Crystal & Space group & Case & Method & Remark & Result & expt. \\
\hline
trigonal ZrPd2O6 & P-31m & - & WC & doubtful & mean electron effective mass 0.83 m_e & - \\
PbZn4Se5 & Imm2 & - & PBEsol & - & mean electron effective mass 0.67 m_e & - \\
orthorhombic Pt2CuB & Imma & - & HSE12s & - & calculated band gap 0.00 eV & - \\
monoclinic Li3Au3H4F2 & Cm & - & PBEsol & doubtful: the cell and its end members may not have kept one structure & energy of mixing from LiAuH2 and LiAuF2 in the R-3m structure -50.00 meV/atom & - \\
monoclinic Mg2CdHgSe4 & Pm & +1% biaxial strain in the (100) plane & SCAN+rVV10 & - & calculated band gap 1.09 eV & - \\
tetragonal ZrVRu2 & P4/mmm & - & r2SCAN & - & calculated band gap 0.00 eV & - \\
hexagonal Mn5Fe & P-62m & +2.25% shear strain between [11-20] and [1-100] & PET-OMat-S (machine-learned potential) & without LO-TO splitting & highest zone-center phonon frequency 287 cm-1 & - \\
orthorhombic CdZn3Se3Te & Pmm2 & +2.4% uniaxial strain along [010] & r2SCAN & - & lowest optical phonon at the zone centre (negative if imaginary) 46.35 cm⁻¹ & - \\
tetragonal HfZrAuZn & P4mm & - & SCAN+rVV10 & - & density of states within about 0.2 eV of the Fermi level 0.812 states/eV per atom; mean Fermi velocity 2.681 10⁵ m/s & - \\
orthorhombic InGa2P2Sb & Imm2 & -2.25% uniaxial strain along [010], other dimensions held & PBEsol+D3(BJ) & - & calculated band gap 0.24 eV & - \\
monoclinic K2HfCl2I4 & C2/m & +2.4% uniaxial strain along [001] & r2SCAN & - & calculated band gap 2.55 eV & - \\
tetragonal Cd2GeSiN4 & I-4 & on the lattice of Zn2GeSiN4 & r2SCAN+D3(BJ)-ATM & without LO-TO splitting & highest zone-center phonon frequency 1021 cm-1 & - \\
orthorhombic Ti2TaAl5 & Pmm2 & - & rev-vdW-DF2 & - & density of states within about 0.2 eV of the Fermi level 0.477 states/eV per atom & - \\
monoclinic Rb2K2AuICl2 & P2/m & - & HSE06 & doubtful: it includes the strain energy of another functional's geometry & energy of mixing from Rb4AuICl2 and K4AuICl2 in the P2/m structure 7.679 meV/atom & - \\
CaMg2Sb2 & P-3m1 & - & PBEsol & - & bulk modulus 43 GPa & - \\
Cs3Ag2Cl2Br3 & I4/mmm & +2% uniaxial strain along [110] & r2SCAN & - & volume 37.8 Å³/atom & - \\
monoclinic Pd10ZnAg & C2/m & - & r2SCAN & - & density 11.45 g/cm³; mean distance to the nearest neighbour 2.715 Å; lattice constant a 9.149 Å; lattice constant b 8.279 Å; lattice constant c 4.803 Å; β of the conventional cell 99.36 ° & - \\
tetragonal TiZnIn2 & P4/mmm & - & HSE06 & doubtful & mean Fermi velocity 7.177 10⁵ m/s & - \\
tetragonal Zr8ZnCdGa2 & P422 & - & HSE06 & - & calculated band gap 0.00 eV & - \\
orthorhombic germanium(II) oxide & Imm2 & at 4 GPa & LDA & - & volume 15.1 Å³/atom & - \\
monoclinic Nb2H & C2/m & - & PBEsol+DMFT & - & largest lasting moment of a d shell in the paramagnet 0.051 μB; largest instantaneous moment of a d shell 1.719 μB; mass enhancement of the quasiparticles 1.109 & - \\
tetragonal AuAlS2 & I-42d & - & PBEsol & - & volume 20.4 Å³/atom & - \\
SiGe3O8 & P-4 & - & r2SCAN & - & highest zone-centre vibration of the computed cell 1046 cm⁻¹; energy of mixing from SiO2 and GeO2 in the I-42d structure 8.348 meV/atom & - \\
HgO & R3m & - & HSE06 & - & volume 17.6 Å³/atom & HgO (Imm2): volume 16.13 Å³/atom (diffraction) \\
rhombohedral Hf2Mn3Fe & R-3m & -1% uniaxial strain along [0001] & PBEsol & - & net magnetic moment 0.56 μB/atom & - \\
MgS2 & Pnnm & - & r2SCAN+D3(BJ)-ATM & - & volume 19.1 Å³/atom & - \\
AlB2-type hafnium diboride & - & +2% uniaxial strain along [1-100] & SOGGA & - & density of states within about 0.2 eV of the Fermi level 0.098 states/eV per atom; energy relative to the unstrained cell 6.868 meV/atom; uniaxial stress, positive in tension 11.26 GPa & - \\
tetragonal LiAgGa2S4 & I-42m & - & r2SCAN & - & formation energy -0.91 eV/atom & - \\
zinc blende SiGe & - & +1% uniaxial strain along [110], other dimensions held & HSEsol & - & calculated smallest direct gap 2.369 eV & - \\
tetragonal LiSrP & P4/nmm & - & PET-OMat-S (machine-learned potential) & without LO-TO splitting & highest zone-center phonon frequency 409 cm-1 & - \\
Rb2Na2MgZn3As4 & Fmm2 & at 1.5 GPa & HSE06 & - & volume 24.1 Å³/atom & - \\
cubic Ca2AlAsO6 & Fm-3m & - & AM05 & - & mean electronic relative permittivity 3.922; long-wavelength refractive index (mean over directions) 1.980; birefringence (extraordinary less ordinary index) 0.000 & - \\